First-principles data

CuAl2PSe2 in I-4m2 was studied in SevenNet-0 (machine-learned potential), where its single-crystal elastic constant C44 equals 32.25 GPa, its ν (Hill average) equals 0.345, its aggregate compressional wave velocity V_P equals 5.100 km/s, its aggregate shear-wave velocity V_S equals 2.483 km/s and its θ_D from elastic constants equals 297.9 K.
Rb2AgYF6 in Fm-3m was studied in rSCAN, where its calculated lowest direct bandgap equals 3.592 eV.
SrMoS4 in I41/amd (+1.5% biaxial strain in the (001) plane) was studied in AM05, where its calculated lowest direct bandgap equals 1.206 eV.
Ni4Cu5Sn3 in P3m1 (on the lattice of Ni4Cu5Al3) was studied in HSE03, where its calculated band gap E_g equals 0.0 eV.
PdIn4 in I41/a was studied in GGA-PBEsol, where its density equals 8.300 g/cc, its average distance from each atom to its closest neighbor equals 2.755 Å, its unit cell dimension a equals 6.068 Å, its lattice parameter c equals 12.30 Å and its ⟨d_NN⟩ (Pd site, 8-fold coordination) equals 2.759 Å.
WAlCu in I4mm was studied in r2SCAN meta-GGA (remark: doubtful: two programs disagree under PBEsol), where its n at 589 nm equals 3.932 and its extinction coefficient at 193 nm equals 2.269.
Within rev-vdW-DF2, Bi3Se4 in R-3m is found to have a density of states N(E) averaged over approximately E_F ± 0.2 eV of 0.419 states/eV per atom.
TlSnSbBr6 in P312 (-2.4% biaxial strain in the (0001) plane) was studied in DD-r²SCANH, where its calculated lowest direct bandgap equals 3.325 eV.
Within HSE06 hybrid DFT, Si2GeC3 in Cm (Cm order with 36% unlike pairs) is found to have a calculated band gap E_g of 2.7 eV.
Within BEEF-vdW, Mo3Fe in Pm-3n is found to have a bulk modulus B_0 of 231 GPa.
Within r²SCAN+D3(BJ), cubic SrCl2 is found to have an average volume per atom of 28 Å³/atom. As measured, it has a volume of 28.30 Å³/atom (diffraction).
AlTa4W5 in P4/mmm was studied in LAK (remark: doubtful: it includes the strain energy of another functional's geometry), where its formation energy per atom equals 0.0 eV/atom.
Na2SrMnP2O8 in P-3m1 (on the lattice of Na2BaMnP2O8) was studied in HLE16, where its max. atomic spin moment m_s equals 4.706 Bohr magnetons.
BaCaIr3Rh in R-3m was studied in SG4, where its density of states N(E) averaged over approximately E_F ± 0.4 eV equals 1.077 states/eV per atom.
PtTl2F6 in P-3m1 (-3% uniaxial strain along [1-100]) was studied in TPSS, where its calculated band gap E_g equals 2.4 eV.
Within GGA-PBEsol, HfZr3O8 in P-4m2 is found to have an average volume per atom of 11 Å³/atom.
Within PET-MAD-S 1.6 (machine-learned potential), Li2InBS4 in Ama2 is found to have a bulk modulus B_0 of 48 GPa.
Within r²SCAN+rVV10, C9H5N in P-1 is found to have a directionally averaged hole effective mass (harmonic mean) of 3.085 m₀.
CoNi3 in I4/mmm was studied in DFT-LDA, where its bulk modulus B_0 equals 259 GPa.
Within HSEsol, L10 TiRh (-2% biaxial strain in the (001) plane) is found to have a density of states N(E) averaged over approximately E_F ± 0.2 eV of 0.727 states/eV per atom and a Fermi velocity averaged over the Fermi surface of 5.801 10⁵ m/s.
Y2PdPb in P21/m was studied in r2SCAN meta-GGA, where its ⟨d_NN⟩ (Pb site, 9-fold coordination) equals 3.150 Å.
LiBa4Bi3O12 in Im-3m (+2% uniaxial strain along [111]) was studied in r2SCAN meta-GGA (remark: doubtful: two programs disagree under PBEsol), where its calculated band gap E_g equals 0.9 eV.
Within GGA-PBEsol, NiCuAl4 in P3m1 (-2% biaxial strain in the (10-10) plane) is found to have an average volume per atom of 14 Å³/atom.
Ag2PbSnO4 in P-6m2 (at 12 GPa) was studied in r2SCAN meta-GGA, where its volume change equals -9.571 %.
Ba2BiNbO6 in I4/m was studied in MACE-MPA-0+D3(BJ) (machine-learned potential), where its average volume per atom equals 16 Å³/atom.
Within BEEF-vdW, Sn2SBr2 in R-3m is found to have a directionally averaged hole effective mass (harmonic mean) of 0.586 m₀, a Hill-averaged shear modulus G_H of 8.22 GPa, a Young's modulus (Voigt–Reuss–Hill average) of 21.43 GPa, a single-crystal elastic constant C11 of 43.05 GPa and a single-crystal elastic constant C12 of 13.85 GPa.
Within r2SCAN meta-GGA, InGa3Sb2As2 in P3m1 (+3.6% uniaxial strain along [1-100], other dimensions held) is found to have a calculated band gap E_g of 0.0 eV.
Within MGGAC, Ti3VCrN5 in R3m (+2% biaxial strain in the (0001) plane, other dimensions held) is found to have a calculated band gap E_g of 0.0 eV.
Within AM05, inverse Heusler Ti2FeGa in F-43m is found to have a density of states N(E) averaged over approximately E_F ± 0.2 eV of 1.627 states/eV per atom and a Fermi velocity averaged over the Fermi surface of 1.545 10⁵ m/s.
Within PBEsol+DMFT, Mo2N in P42/mnm is found to have a largest long-lived d-shell local moment in the paramagnetic state of 0.121 Bohr magnetons, a maximum instantaneous local moment of a d shell of 1.752 Bohr magnetons and a quasiparticle mass enhancement 1/Z of 1.156.
BePbN2 in I-42d (on the lattice of BeGeN2) was studied in GGA-PBEsol, where its calculated band gap E_g equals 0.5 eV.
Within GGA-PBEsol, La3B2C2N2 in C2/m is found to have an average volume per atom of 15 Å³/atom.